Computed values

Within HSE, Ca1 K2 O7 V2 (P-1) is found to have an electronic permittivity of 2.90, a refractive index of 1.70, a birefringence of 0.018, a reflectance below the gap of 0.068 and an electronic polarisability of 17.8 Å³ per formula unit. Experimentally, Na3Mg(CO3)2Cl (Fd-3) has a refractive index of 1.514 (at 589 nm). Within HSE, northupite (Na₃Mg(CO₃)₂Cl) is found to have an electronic permittivity of 2.26, a refractive index of 1.50, a birefringence of 0.000, a reflectance below the gap of 0.040 and an electronic polarisability of 12.1 Å³ per formula unit. Al1 Ba1 La1 O4 (P2₁2₁2₁) was studied in r²SCAN, where its electronic permittivity equals 3.84, its ionic permittivity equals 15.7, its refractive index equals 1.96, its birefringence equals 0.047, its reflectance below the gap equals 0.105 and its electronic polarisability equals 12.1 Å³ per formula unit. Mg2VN3 (Cmc21) was studied in r²SCAN, where its electronic permittivity equals 5.69, its ionic permittivity equals 6.19, its refractive index equals 2.39, its birefringence equals 0.109, its reflectance below the gap equals 0.167 and its electronic polarisability equals 10.5 Å³ per formula unit. SrMg2N2 (P-3m1) was studied in HSE, where its electronic permittivity equals 5.11, its refractive index equals 2.26, its birefringence equals 0.079, its reflectance below the gap equals 0.150 and its electronic polarisability equals 9.89 Å³ per formula unit. Within r2SCAN and r2SCAN+rVV10, tripotassium arsenide (P6₃/mmc) is found to have an electronic permittivity of 6.22, an ionic permittivity of 5.60, a refractive index of 2.49, a birefringence of 0.189, a reflectance below the gap of 0.183 and an electronic polarisability of 22.1 Å³ per formula unit. Ca1 Ge2 O10 Sr1 Ti2 (P2₁) was studied in HSE, where its electronic permittivity equals 3.92, its refractive index equals 1.98, its birefringence equals 0.146, its reflectance below the gap equals 0.108 and its electronic polarisability equals 23.4 Å³ per formula unit. Within r2SCAN and HSE06, Cu1 O9 Se3 Sr2 (P-1) is found to have an electronic permittivity of 3.21, an ionic permittivity of 5.35, a refractive index of 1.79, a birefringence of 0.054, a reflectance below the gap of 0.080 and an electronic polarisability of 22.7 Å³ per formula unit. Experimentally, CoSb3 (Im-3) has an electronic permittivity of 25 (skutterudite, approximate). Within r²SCAN, cobalt triantimonide skutterudite is found to have an electronic permittivity of 26.5, an ionic permittivity of 7.34, a refractive index of 5.15, a birefringence of 0.000, a reflectance below the gap of 0.455 and an electronic polarisability of 19.8 Å³ per formula unit. Within HSE, delafossite LaCuO2 (R-3m) is found to have an electronic permittivity of 4.01, a refractive index of 2.00, a birefringence of 0.129, a reflectance below the gap of 0.111 and an electronic polarisability of 8.65 Å³ per formula unit. Sr3P3N7 (P2/c) was studied in HSE, where its electronic permittivity equals 4.10, its refractive index equals 2.03, its birefringence equals 0.070, its reflectance below the gap equals 0.115 and its electronic polarisability equals 21.3 Å³ per formula unit. Within HSE, chernovite-(Y) (yttrium orthoarsenate) is found to have an electronic permittivity of 3.20, a refractive index of 1.79, a birefringence of 0.110, a reflectance below the gap of 0.080 and an electronic polarisability of 7.94 Å³ per formula unit. Within HSE, RbNa2BO3 (Pmmn) is found to have an electronic permittivity of 2.44, a refractive index of 1.56, a birefringence of 0.047, a reflectance below the gap of 0.048 and an electronic polarisability of 7.37 Å³ per formula unit. O3 Pb1 Rb2 (Cmc2₁) was studied in HSE, where its electronic permittivity equals 3.28, its refractive index equals 1.81, its birefringence equals 0.207, its reflectance below the gap equals 0.083 and its electronic polarisability equals 12.6 Å³ per formula unit. Within r²SCAN, Cl3 Nd3 O6 U1 (P6₃/m) is found to have an electronic permittivity of 4.68, an ionic permittivity of 15.8, a refractive index of 2.16, a birefringence of 0.051, a reflectance below the gap of 0.135 and an electronic polarisability of 28.0 Å³ per formula unit. CaSn2S5 (Pmmn) was studied in r2SCAN and r2SCAN+rVV10, where its electronic permittivity equals 5.12, its ionic permittivity equals 5.58, its refractive index equals 2.26, its birefringence equals 0.075, its reflectance below the gap equals 0.150 and its electronic polarisability equals 29.6 Å³ per formula unit.